PBE predicts that ErNiPb (Pnma) has a lattice constant a of 7.112 Å, a lattice constant b of 4.529 Å and a lattice constant c of 7.802 Å.
MACE-MPA-0 (machine-learned potential) gives Sn4PbGe5 (R3m) an energy of formation of 0.10 eV/atom.
SevenNet-0 (machine-learned potential) predicts that La3FeAl2O9 (P4/mmm) (-2% isotropic strain within the (110) plane) has an energy relative to the unstrained cell of 10.40 meV/atom and a mean in-plane stress, positive in tension of -7.460 GPa.
When unstrained WMoS4 (alloy, P63/mmc) is measured, the band gap is 1.4 eV (photoluminescence at ambient conditions). HSE06@PBE predicts that WMoS4 (P-3m1) (on the lattice of WMoSe4) has a computed band gap of 0.96 eV.
PBEsol gives Sn2GeSiO6 (R3) a density of 5.099 g/cm³, a mean distance to the nearest neighbour of 1.874 Å, a lattice constant a of 4.849 Å, a lattice constant c of 20.82 Å and a mean distance from the Sn site to its 3 nearest neighbours of 2.142 Å.
r2SCAN predicts that V2RuCoGe2 (Pmn21) has a density of states within about 0.4 eV of the Fermi level of 0.873 states/eV per atom.
MACE-MPA-0 (machine-learned potential) gives Hf3Nb3C5 (Cm) (remark: without LO-TO splitting) a top optical phonon of 645 cm-1.
GW (G₀W₀@PBEsol) predicts that Sc2InAlO6 (P-6m2) (under 16 GPa pressure) has a computed band gap of 4.68 eV.
PBE gives PrMnO2S (P4/mmm) a net moment of 1.18 μB/atom.
PET-OMat-S (machine-learned potential) predicts that Co3PdNi3 (R3) has an energy of formation of 0.03 eV/atom.
WC predicts that BaTiTe3 (P63/mmc) has a volume of 31.0 Å³/atom.
MACE-MPA-0 (machine-learned potential) predicts that gamma-TiAl (P4/mmm) (-1.2% isotropic strain within the (100) plane) (remark: without LO-TO splitting) has a top optical phonon of 290 cm-1.
PET-MAD-S 1.6+D3(BJ) (machine-learned potential) gives PbZnGeSe4 (I-4) an elastic constant C11 of 46.08 GPa, an elastic constant C12 of 42.24 GPa, an elastic constant C13 of 20.98 GPa, an elastic constant C33 of 37.62 GPa and an elastic constant C44 of -27.28 GPa.
HSE06@PBE predicts that BiAsO4 (I-4) has a computed smallest direct gap of 4.688 eV.
LDA gives YAgSTe (Pmm2) (+2% (001) biaxial strain, out-of-plane dimension fixed) an energy relative to the unstrained cell of 8.171 meV/atom and a mean in-plane stress, positive in tension of 2.640 GPa.
MACE-MPA-0 (machine-learned potential) gives RuCoNiSi6 (P3m1) a lowest optical phonon at the zone centre (negative if imaginary) of 71.93 cm⁻¹.
PBEsol+D3 gives a sheet of SrPbPI (remark: without LO-TO splitting) a top optical phonon of 274 cm-1.
LDA predicts that MnCoNi2 (Pmmm) (-0.8% isotropic strain within the (001) plane) (remark: not the ground state) has a computed band gap of 0.00 eV.
LDA predicts that Ti3Cr3S (Cm) (+1.6% isotropic strain within the (010) plane) has a density of states within about 0.2 eV of the Fermi level of 0.781 states/eV per atom, an energy relative to the unstrained cell of 5.770 meV/atom and a mean in-plane stress, positive in tension of 4.407 GPa.
PBE gives Rb2SnPbI6 (P4/mmm) a hole mass (harmonic mean over directions) of 0.066 m_e.
Measurements on In0.5Al0.5N (alloy, wurtzite, P63mc) find an optical gap of 2.56 eV (film, sputtered on sapphire, degenerate n-type 10^20-10^21 cm-3, Burstein-Moss shifted). LDA predicts that ordered In0.5Al0.5N (P3m1) (under uniaxial strain of +0.5% in the [0001] direction) has a computed band gap of 1.09 eV.
PBE gives a sheet of SnBiSbTe4 (+1.5% in-plane biaxial strain) an electron affinity of 4.60 eV.
PBE predicts that Al2NAs (P3m1) (using the Al2NP cell parameters) has a density of states at the Fermi level of 0.111 states/eV per atom.
PBEsol gives HfWO5 (Pm) (+4.5% isotropic strain within the (100) plane) (remark: doubtful) a density of states within about 0.2 eV of the Fermi level of 0.098 states/eV per atom.